Calculated properties

Formula & Symmetry & expt. & Functional & Volume [Å³/atom] \\
\hline
tetragonal tungsten bronze Ba$_3$O$_{15}$Ta$_5$ & - & - & r2SCAN & 13.8 \\
Cd$_3$P$_3$Pr & P6$_3$/mmc & volume = 23.51 Å³/atom (diffraction) & r2SCAN & 24.1 \\
Cd3PCl3 & P-3m1 & volume = 25.71 Å³/atom (diffraction) & r2SCAN+rVV10 & 25.6 \\
H$_4$K$_2$Mg & I4/mmm & volume = 15.82 Å³/atom (diffraction) & r2SCAN & 15.5 \\
GeS$_4$Sc$_2$ & Pnma & - & r2SCAN & 21.2 \\
InSbSe & Cm & - & r2SCAN+rVV10 & 33.5 \\
F$_7$SmZr & P2$_1$ & volume = 15.87 Å³/atom (diffraction) & r2SCAN & 16.2 \\
trichromium dicarbide & Cmcm & Cr3C2 (Pnma): volume = 8.98 Å³/atom (diffraction) & r2SCAN & 9.2 \\
YbNi2 & Fd-3m & volume = 14.91 Å³/atom (diffraction) & r2SCAN & 14.6 \\
BiInLa$_2$O$_7$ & Imma & - & r2SCAN & 14.8 \\
layered perovskite F$_4$MgRb$_2$ & - & - & r2SCAN & 16.2 \\
InSiTe & R$\bar{3}$m & - & r2SCAN+rVV10 & 29.8 \\
CrS$_{14}$Si$_2$Y$_6$ & P1 & - & r2SCAN & 20.7 \\
CuGaLaO$_5$Sr & Cm & - & r2SCAN & 13.6 \\
Ruddlesden–Popper BaIn$_2$La$_2$O$_7$ & - & volume = 15.18 Å³/atom (diffraction) & r2SCAN & 15.3 \\
O$_4$Se$_3$Sm$_4$ & Amm2 & volume = 19.02 Å³/atom (293 K, diffraction) & r2SCAN & 19.2 \\